{"compound": "K2S3 (potassium trisulfide)", "space_group": "Cmc2_1, orthorhombic", "system": "-1.5% isotropic strain within the (001) plane", "method": "PET-OMAD-S (machine-learned potential)", "average volume per atom [Å^3/atom]": 25.6, "expt.": "unstrained K2S3 (Cmc21): volume 27.08 Å³/atom (diffraction)"}